DFT results

Q: What does GGA-PBE give for Mn6RuPtN2 (space group P4/mmm) (+2% biaxial strain in the (110) plane) (remark: doubtful)?
A: The unit cell dimension a is 3.889 Å, the unit-cell edge length c is 7.909 Å, the calculated density is 9.081 g cm⁻³, the average nearest-neighbour interatomic distance is 2.102 Å, the shortest N–neighbor distance in the first coordination shell is 1.950 Å and the longest N–X distance (X = first-shell neighbor) is 1.989 Å.

Q: What does GGA-PBEsol give for cubic Rb<sub>2</sub>SiF<sub>6</sub> (+1% axial strain along [001] at fixed cross-section) (remark: doubtful)?
A: The hole effective mass (harmonic mean over directions) is 8.131 m_0.

Task: estimate the GGA-PBE result for VAlB4 (space group Pmmm).
Answer: formation enthalpy -0.35 eV atom⁻¹

Q: What does HSE06@PBE give for ordered CsCl<sub>0.5</sub>Br<sub>0.5</sub> (space group C2/m) (+1.6% isotropic strain within the (001) plane)?
A: The calculated lowest direct band-gap energy E<sub>dir</sub> is 5.509 eV.

Q: What does r²SCAN give for Ag2MgHgAs2S6 (space group P1) (+1.5% uniaxial strain along [100], other dimensions held)?
A: The calculated VBM–CBM gap is 1.79 eV.

Q: What does PET-OMAD-S (machine-learned potential) give for Y<sub>2</sub>Sc<sub>2</sub>GaN<sub>5</sub> (space group R3m)?
A: The minimum optical phonon frequency ω<sub>min</sub> at the Γ point (imaginary modes negative) is 79.52 1/cm.

Q: What does CHGNet 0.3.0 (machine-learned potential) give for CoNi<sub>3</sub>Al<sub>4</sub> (space group R-3m) (biaxially strained by +3% in the (0001) plane, cell otherwise fixed)?
A: The total energy per atom referenced to zero strain is 23.91 meV atom⁻¹ and the average in-plane normal stress (+ tensile, − compressive) is 10.04 GPa.

Q: What does DFT-LDA give for ZrTi<sub>2</sub>VSi<sub>4</sub> (space group Pmmm) (P = 20 GPa)?
A: The calculated VBM–CBM gap is 0.00 eV.

Task: estimate the GGA-PBE result for a sheet of BiSbSeTe<sub>2</sub> (remark: doubtful).
Answer: E<sub>vac</sub> − E<sub>VBM</sub> 5.22 eV

Task: estimate the GGA-PBE result for Mn<sub>3</sub>Ni<sub>6</sub>InGa<sub>2</sub> (space group P-3m1) (-2.4% isotropic strain within the (0001) plane).
Answer: magnetic moment per atom 1.02 Bohr magnetons per atom

Task: estimate the SCAN result for a sheet of BiSbSe3 (+1% biaxial strain in its plane).
Answer: E<sub>vac</sub> − E<sub>VBM</sub> 5.85 eV

Q: What does DFT-LDA give for NaLaZr2O6 (space group Amm2)?
A: The atomic volume is 13.5 Å³ per atom.

Q: What does RPBE give for WP (space group P-6m2)?
A: The atomic volume is 14.9 Å³ per atom.
In experiments on WP (Pnma), the volume is 14.39 Å³/atom (diffraction).

Task: estimate the r²SCAN+rVV10 result for InBN<sub>2</sub> (space group P-6m2).
Answer: atomic volume 14.1 Å³ per atom

Task: estimate the GGA-PBE result for ordered Mg<sub>0.5</sub>Zn<sub>0.5</sub>O (space group P3m1) (+1% isotropic strain within the (0001) plane).
Answer: unit cell dimension a 3.333 Å, unit-cell edge length c 5.152 Å, calculated density 4.077 g cm⁻³, average nearest-neighbour interatomic distance 2.003 Å, shortest Zn–neighbor distance in the first coordination shell 2.014 Å and longest Zn–X distance (X = first-shell neighbor) 2.016 Å

Q: What does EAM (force field) give for TiMo (space group Cmmm) (remark: doubtful: it relaxed to a cell whose proportions differ from the given one's by over 8%)?
A: The atomic volume is 16.5 Å³ per atom.

Task: estimate the GW (G0W0 from PBE) result for ScInN2 (space group P4/mmm) (-1% uniaxial strain along [001]).
Answer: calculated VBM–CBM gap 1.40 eV

Task: estimate the HSE result for a sheet of MoS<sub>3</sub>.
Answer: calculated VBM–CBM gap 0.94 eV

Task: estimate the GGA-PBEsol result for CsScNb<sub>2</sub>O<sub>7</sub> (space group P4/mmm).
Answer: formation enthalpy -2.69 eV atom⁻¹

Q: What does GGA-PBE give for LiCu (space group R-3m)?
A: The DOS near E<sub>F</sub> (about ±0.2 eV) is 0.340 states/eV per atom and the ⟨v<sub>F</sub>⟩ is 8.986 10⁵ m/s.

Q: What does vdW-DF-C09 give for PbCdSSe (space group R3m) (P = 4 GPa)?
A: The minimum optical phonon frequency ω<sub>min</sub> at the Γ point (imaginary modes negative) is 81.02 1/cm.

Task: estimate the GGA-PBEsol result for CoIrPt<sub>2</sub>CuAl<sub>5</sub> (space group Pm).
Answer: magnetic moment per atom 0.04 Bohr magnetons per atom

Task: estimate the MACE-MPA-0 (machine-learned potential) result for In3AlGa2N6 (space group P31m) (+1.5% uniaxial strain along [0001]).
Answer: total energy per atom referenced to zero strain 2.505 meV atom⁻¹ and uniaxial tensile stress (negative in compression) 3.961 GPa

Task: estimate the PET-OMat-S (machine-learned potential) result for NbRuMo<sub>2</sub> (space group Fm-3m).
Answer: G<sub>H</sub> 81.83 GPa, VRH Young's modulus 218.7 GPa, elastic tensor component C<sub>11</sub> 320.9 GPa, elastic tensor component C<sub>12</sub> 173.3 GPa, elastic tensor component C<sub>44</sub> 87.69 GPa and Hill-averaged Poisson ratio 0.336

Task: estimate the GGA-PBE result for BaPbTi<sub>2</sub>O<sub>6</sub> (space group Pmm2) (+1.6% isotropic strain within the (010) plane) (remark: doubtful: it relaxed to a cell whose proportions differ from the given one's by over 8%).
Answer: calculated lowest direct band-gap energy E<sub>dir</sub> 2.601 eV

Q: What does GGA-PBE give for wurtzite SiGe (space group P63mc)?
A: The minimum optical phonon frequency ω<sub>min</sub> at the Γ point (imaginary modes negative) is 71.44 1/cm.

Task: estimate the GGA-PBE result for ordered Ta<sub>0.5</sub>Nb<sub>0.5</sub>VNi (space group Amm2).
Answer: formation enthalpy -0.20 eV atom⁻¹

Q: What does PET-OMAD-S+D3(BJ) (machine-learned potential) give for ordered MoS<sub>0.5</sub>Se<sub>1.5</sub> (space group P-6m2)?
A: The atomic volume is 18.0 Å³ per atom.

Q: What does PBE0@PBE give for chalcopyrite AgAlSe2 (space group I-42d) (-4.5% biaxial strain in the (100) plane)?
A: The calculated lowest direct band-gap energy E<sub>dir</sub> is 2.843 eV.
When unstrained AgAlSe2 (I-42d) is measured, the band gap is 2.7 eV (powder, diffuse reflectance).

Q: What does GW (G0W0 from PBE) give for anatase-type ZrO<sub>2</sub> (space group I4<sub>1</sub>/amd) (+2% isotropic strain within the (001) plane)?
A: The calculated lowest direct band-gap energy E<sub>dir</sub> is 5.656 eV.
Experimentally, unstrained ZrO2 (monoclinic, P21/c) has a smallest direct gap of 5.3 eV (electron energy loss spectroscopy).

Task: estimate the GGA-PBE result for HfTa<sub>3</sub>Al<sub>2</sub>C<sub>2</sub> (space group P3m1).
Answer: atomic volume 14.9 Å³ per atom

Q: What does PET-OMat-S (machine-learned potential) give for Ru<sub>4</sub>PtNi<sub>3</sub> (space group P4/mmm) (remark: without LO-TO splitting)?
A: The highest Γ-point phonon frequency is 234 1/cm.